First-principles data

Calculations on Fe3CoPtNi (P4mm) with DFT-LDA yield a density of states within about 0.2 eV of the Fermi level of 1.024 states/eV per atom, a spin polarisation near the Fermi level of -62.85 % and a largest spin moment on one atom of 2.770 μB.
When unstrained Ti3Cu4 (I4/mmm) is measured, the ordered moment is 0.17 μB (single crystal, for Ti, 5 K, single-crystal neutron diffraction). Calculations on Ti3Cu4 (I4/mmm) (-1.2% biaxial strain in the (001) plane) with DFT (PBEsol) yield a density of states within about 0.2 eV of the Fermi level of 0.518 states/eV per atom, a spin polarisation near the Fermi level of 0.07 %, a largest spin moment on one atom of 0.255 μB and an energy relative to the unstrained cell of 3.052 meV/atom.
Calculations on TiV2SSe5 (P3m1) with rev-vdW-DF2 yield a density of states within about 0.2 eV of the Fermi level of 0.497 states/eV per atom, a spin polarisation near the Fermi level of 2.99 % and a largest spin moment on one atom of 0.843 μB.
With DFT (PBEsol), we obtain for Zr2TaVGe2 (Immm) a density of states within about 0.2 eV of the Fermi level of 0.510 states/eV per atom.